CPO2NF2 (I-4): theory against experiment

Volume: calculated: r2SCAN+D4 14.19 Å³/atom; r2SCAN+rVV10 13.79 Å³/atom | measured: 14.95 Å³/atom (135 K, diffraction)